lithium strontium magnesium oxide Li2Sr2Mg2O5 (P-3m1, No. 164), neutral Vac_O center (next to 6 Sr), periodic cell with 33 atoms
functional: GGA-PBE
average outward relaxation of the first-neighbor shell around the defect: 0.041 Å
largest host-atom relaxation distance: 0.042 Å

Ru-Ga-Bi compound Ru2GaBi (P21, No. 4), (001) facet, film thickness 10.1 Å
functional: r²SCAN
remark: doubtful: it includes the strain energy of another functional's geometry
surface energy σ: 0.82 J m-2

ZnTe (zinc telluride), (110) facet, film thickness 6.4 Å
functional: HSE
IP: 5.69 eV
experimental value: ionisation energy = 5.76 eV ((110) face)

(100) BiLiSeTe surface (Pmn21, No. 31), film thickness 8.9 Å
functional: HSE06@PBE
calculated E_gap: 1.01 eV

YBiGa2O6 (R3)
functional: HSE06@PBE
calculated maximum bandgap in the neighbourhood of the Fermi energy: 4.008 eV
calculated gap between the highest occupied and lowest unoccupied levels: 4.008 eV

InB5N6 (Cm, No. 8)
functional: GGA-PBEsol
average distance d_avg from B to the 4 nearest atoms: 1.663 Å

ordered W0.25Mo0.75Te2 (Pmm2, No. 25), neutral Vac_Mo center (site 2 of 3), 24-atom supercell, referenced to the pure elements
functional: DFT-LDA
remark: doubtful: the cell isn't fully relaxed
E_f: 3.07 eV

KAlMo2O8 (potassium aluminium molybdate) (P-3m1, No. 164)
functional: MACE-MPA-0 (machine-learned potential)
volume per atom: 17.2 Å3/atom

Sc4SbAs3Se8Te4 (R3m)
functional: r2SCAN+D3(BJ)
m_e*: 0.26 m_0

1T-vanadium(IV) telluride (P-3m1, No. 164), two-dimensional crystal, N = 2 layers
functional: DFT-LDA
density of states N(E) averaged over approximately E_F ± 0.2 eV: 0.842 states/eV per atom
maximum site-projected spin moment: 0.000 μ_B

NbHfCN (R3m, No. 160), neutral Hf_Nb center, 28-atom supercell, referenced to the pure elements
functional: GGA-PBEsol
E_f: -1.11 eV

Hf-Ni compound HfNi3 (R-3m, No. 166)
functional: r²SCAN
calculated E_gap: 0.00 eV